First-principles data

LDA gives SiCO4 (space group Cmmm) a V/N of 7.0 Å3/atom.
B3LYP predicts that potassium lead tin bromide (K2PbSnBr6) (space group No. 123) (at 2 GPa) has a calculated minimum direct band gap of 1.407 eV.
PET-MAD-S 1.6 (machine-learned potential) gives Pt3Cu2Hg3 (space group P4mm) a stiffness matrix element C11 of 154.5 GPa, a stiffness matrix element C12 of 88.44 GPa, a stiffness matrix element C13 of 93.38 GPa, a stiffness matrix element C33 of 123.3 GPa and a stiffness matrix element C44 of -3.44 GPa.
SCAN gives tantalum diarsenide (space group No. 139) (remark: doubtful: it includes the strain energy of another functional's geometry) a formation energy of -0.25 eV atom⁻¹.
EAM (force field) gives NiCu (space group C2/m) (+1.2% shear strain between [001] and [010]) an E_strain of 0.404 meV per atom and a stress in shear of 0.939 GPa.
vdW-DF gives TaNbAsP (space group Imm2) (+0.75% biaxial strain in the (001) plane) (remark: doubtful: the average over energy may be far from the value at the Fermi level itself, and can even change the other way) a N(E) within ~0.2 eV of EF of 0.169 states/eV per atom.
rSCAN predicts that a nanosheet of MoSeTe has a hole eff. mass (directional harmonic avg.) of 0.753 mₑ.
PBEsol+D3 predicts that Al4PSb3 (space group No. 38) (remark: doubtful: the gap is so narrow that the bands may be inverted) has a hole eff. mass (directional harmonic avg.) of 0.173 mₑ.
SevenNet-0 (machine-learned potential) predicts that scandium indium gallium oxide (Sc2InGaO6) (space group No. 8) (Cm order with 57% unlike pairs) (remark: doubtful: the cells may differ in a second way, such as a distortion that only some of them made, so their differences needn't come from the stated change) has an energy difference ΔE with respect to the Cm arrangement having 29% dissimilar-atom pairs of -34.12 meV per atom.
PBEsol predicts that Ga4Al3PAs6 (space group No. 160) (at 3 GPa) has a volumetric change of -3.731 %.
HSE06 predicts that lead bismuth hafnium oxide (PbBi2HfO6) (space group No. 25) has a calculated minimum direct band gap of 2.221 eV.
PBE+D3 gives Ag2SnF6 (space group P-31m) (remark: doubtful: it includes the strain energy of another functional's geometry) a formation energy of -1.87 eV atom⁻¹.
MACE-MPA-0 (machine-learned potential) gives hafnium zirconium sulfide (HfZr3S8) (space group No. 6) a polycrystalline shear modulus in the Voigt-Reuss-Hill approximation of 33.74 GPa, a polycrystalline Young's modulus (Hill) of 87.54 GPa, a polycrystalline Poisson's ratio ν (Hill average) of 0.297, an isotropic aggregate VP of 4.982 km s⁻¹, a shear sound speed (polycrystalline) of 2.676 km s⁻¹ and a Debye temperature ΘD from the average sound velocity of 323.4 K.
PET-OMat-S (machine-learned potential) predicts that ruthenium cobalt silicide (RuCoSi4) (space group No. 166) has a V/N of 14.0 Å3/atom.
PBE+D3(BJ) predicts that cesium hexafluorobismuthate (space group No. 148) (remark: doubtful) has a hole eff. mass (directional harmonic avg.) of 5.603 mₑ.
LDA (VWN) predicts that barium ruthenium niobium oxide (Ba2RuNbO6) (space group No. 123) (+3% biaxial strain in the (110) plane, other dimensions held) has a N(E) within ~0.2 eV of EF of 0.433 states/eV per atom, a DOS spin polarization near EF of -4.92 % and a max. atomic spin moment ms of 0.443 μB.
PET-OMAD-S (machine-learned potential) gives SnGeO4 (space group No. 113) a V/N of 10.8 Å3/atom.
PET-MAD-S 1.6+D3(BJ) (machine-learned potential) predicts that Ga3SeS2 (space group No. 12) (+1.6% biaxial strain in the (010) plane) has a V/N of 23.0 Å3/atom.
r²SCAN predicts that strontium bismuth tantalum oxide (Sr2BiTaO6) (space group No. 25) has a formation energy of -2.62 eV atom⁻¹.
LDA predicts that MnFePtNi intermetallic (space group No. 25) (-1.5% biaxial strain in the (001) plane) has a net spin moment of 0.00 Bohr magnetons per atom.
r²SCAN gives YSc2N3 (space group P-3m1) a formation energy of -2.07 eV atom⁻¹.
PBE gives In3GaPSb3 (space group No. 25) (+2.4% uniaxial strain along [001]) a distance from indium to the furthest atom in its first coordination sphere of 2.846 Å and an average Poisson strain of -0.779 %.
PBE predicts that zirconium titanium nickel silicide (Zr2TiNiSi4) (space group No. 6) (-3% biaxial strain in the (100) plane) has a distance from nickel to the furthest atom in its first coordination sphere of 2.429 Å and an out-of-plane strain ε⊥ for the (100) orientation of 3.159 %.
As measured, GaAl3O6 (alloy, R-3c) has a band gap of 7.88 eV (film, XPS energy-loss onset). HSE06@PBE gives gallium aluminum oxide (GaAl3O6) (space group No. 146) (+2.4% biaxial strain in the (0001) plane) a calculated bandgap energy of 5.67 eV.